Calculated properties

PBEsol+D3(BJ) gives hexagonal AlAuS2 (P63/mmc) a harmonic average of the effective mass of holes over crystal directions of 0.600 mₑ, a Hill shear modulus of 30.76 GPa, a Hill Young's modulus EH of 83.15 GPa, a c11 of 122.1 GPa and a c12 of 43.20 GPa. PBEsol gives Cr2WRh9 (P-3m1) an isotropic aggregate VS of 3.774 km/s and a θD from the mean sound velocity of 524.7 K. RPA@r²SCAN predicts that elpasolite AlH6LiNa2 has a ΔEf of -0.33 eV/atom. HSE06 gives tetragonal RuTaVW (P4mm) a density of states within about 0.2 eV of the Fermi energy of 0.263 states/eV per atom and an average band velocity magnitude at EF of 4.270 10⁵ m/s. When TiIrGe (Pnma) is measured, the band gap is 0 eV (a metal, no gap). AM05 gives TiIrGe (P-6m2) a calculated band gap of 0.00 eV. r2SCAN gives InAl3Sb2As2 (Cm) an average Sb-site bond length (4 nearest neighbors) of 2.672 Å. LDA predicts that orthorhombic AsLi2Ni4P3 (Amm2) has a calculated band gap of 0.00 eV. DD-r²SCANH predicts that monoclinic MgP4Si2Zn (Cm) has a calculated band gap of 1.28 eV. Experiment gives CsS (Immm) a volume of 43.97 Å³/atom (diffraction). SCAN+rVV10 gives CsS (Immm) a cell volume per atom of 41.7 Å3/atom. PBEsol+SOC gives cubic Nb3Ti (Fm-3m) a density of states within about 0.2 eV of the Fermi energy of 1.731 states/eV per atom and an average band velocity magnitude at EF of 4.173 10⁵ m/s. PET-OMAD-S (machine-learned potential) gives rhombohedral As6GaIn6N (R3m) a ΔEf of -0.02 eV/atom. LDA predicts that orthorhombic Ag2GeS2Se2Zn (Fmm2) has a ΔEf of -0.35 eV/atom.